Simulation summary

tetragonal Y2CdCu (No. 123) by DFT (r2SCAN) → mean atomic volume 23.6 Å^3/atom
Ni2Ag2Zn (I4/mmm) by DFT (r2SCAN) → mean atomic volume 13.6 Å^3/atom
monoclinic K2CaZrS4 (No. 10) by Hartree-Fock → B0 42 GPa
CaPtAl2 (R3m) by BEEF-vdW → density of states within about 0.2 eV of the Fermi energy 0.408 states/eV per atom, average electron speed at the Fermi level 6.954 10⁵ m/s
trigonal Hg6SSe2Te3 (No. 156), same cell size and shape as Cd6SSe2Te3 by WC → computed bandgap 0.00 eV
orthorhombic Ba2AuCuAs2 (No. 38) by hybrid DFT (HSE06) → computed bandgap 0.00 eV
L12 FePt3 (No. 221) by WC (remark: not the ground state) → magnetic moment per atom 1.06 μB/atom [experiment: Fe0.25Pt0.75 (alloy, Fm-3m): saturation moment per atom 0.94 μB (4.2 K, magnetization)]
tetragonal V7Ir (No. 139) by PBEsol+SOC → computed bandgap 0.00 eV
Ag2HgGeS4 (I-42m), -3% biaxial strain in the (001) plane by PET-OMAD-S (machine-learned potential) → lowest Γ-point phonon frequency excluding acoustic modes (imaginary reported as negative) 29.02 cm⁻¹
orthorhombic HfPt3Zr4N2 (No. 69) by HSE03 → mean atomic volume 16.7 Å^3/atom
rhombohedral CaB2HfO6 (No. 167), under biaxial strain of -1.2% in the (0001) plane by DFT (PBEsol) → mean atomic volume 11.1 Å^3/atom
cubic HfNb3CN3 (No. 221) by DFT-LDA → formation energy -1.43 eV atom⁻¹
rhombohedral CaHfSb2 (No. 160), same cell size and shape as CaTiSb2 by hybrid DFT (HSE06) → lowest Γ-point phonon frequency excluding acoustic modes (imaginary reported as negative) 116.6 cm⁻¹
CsRbThPbS4 (P2/m) by MACE-MPA-0+D3(BJ) (machine-learned potential) → shear modulus (VRH average) 19.78 GPa, E_VRH 50.28 GPa, maximum phonon frequency at Γ (simulation cell) 278.5 cm⁻¹, ΔH_mix relative to Rb2ThPbS4 (P2/m) and Cs2ThPbS4 (P2/m) -7.349 meV per atom, Poisson's ratio (Voigt–Reuss–Hill average) 0.271, longitudinal wave speed cL in a polycrystal 3.439 km/s
tetragonal LaY3O4Br2I2 (No. 107) by DFT-LDA → formation energy -3.26 eV atom⁻¹
PtMn (R-3m) by DFT (r2SCAN) (remark: not the ground state; doubtful) → ρ 15.87 g cm⁻³, ⟨dNN⟩ 2.500 angstrom, lattice parameter along the a axis 2.653 angstrom, cell parameter along the c axis 25.76 angstrom, mean distance d_avg of the 12 nearest atoms from the Pt site 2.717 angstrom
tetragonal BeAg2GeTe4 (No. 121) by hybrid DFT (HSE06) → formation energy -0.19 eV atom⁻¹
VRu2Ga (Fm-3m) by SCAN → mean atomic volume 13.2 Å^3/atom
orthorhombic MgCdZn2S4 (No. 38) by HSE06+BSE → refractive index at 589 nm including excitonic effects 2.550
Ti3InN (Pm-3m) by DFT (PBEsol) (remark: without LO-TO splitting) → ω_max(Γ) 602 cm⁻¹
tetragonal Ag2CuTaTe4 (No. 111), at 3 gigapascals by DFT (PBEsol) → mean atomic volume 26.5 Å^3/atom
rhombohedral Cs4ZnP2 (No. 166), under biaxial strain of +1.6% in the (0001) plane by SevenNet-l3i5+D3(BJ) (machine-learned potential) → strain energy 1.699 meV per atom, direction-averaged in-plane stress σip (positive for tension) 0.379 GPa
monoclinic MgGeO3 (No. 11), +3.6% (001) biaxial strain, out-of-plane dimension fixed by HSE06+D3 → lowest Γ-point phonon frequency excluding acoustic modes (imaginary reported as negative) 84.05 cm⁻¹
cubic MgHf3N (No. 221) by LAK → formation energy -0.65 eV atom⁻¹
tetragonal Rb2AuI (No. 123) by DFT (r2SCAN) → computed bandgap 1.91 eV
Sr2N2Cl (C2/c), -2% biaxial strain in the (001) plane by DFT (r2SCAN) (remark: without LO-TO splitting) → ω_max(Γ) 1276 cm⁻¹
tetragonal AgSc2In (No. 123) by LAK (remark: doubtful) → average electron speed at the Fermi level 3.225 10⁵ m/s
hexagonal ZnSn (No. 187) by DFT (PBEsol) → in-plane ρλ product 6.775 10⁻¹⁶ Ω m², ρλ figure of merit for c-axis transport 6.923 10⁻¹⁶ Ω m²
monoclinic ordered Zr0.5Ti0.5Te2 (No. 12) by r2SCAN+D3(BJ) → lowest Γ-point phonon frequency excluding acoustic modes (imaginary reported as negative) 55.24 cm⁻¹
cubic NbTa2 (No. 227) by r2SCAN+D3(BJ)-ATM → computed bandgap 0.00 eV
orthorhombic MgAl2O4 (No. 74) by AM05 (remark: doubtful: it includes the strain energy of another functional's geometry) → ΔE relative to Fd-3m 51.81 meV per atom
rhombohedral HgCdSTe (No. 160) by r2SCAN0 → computed direct band gap 0.669 eV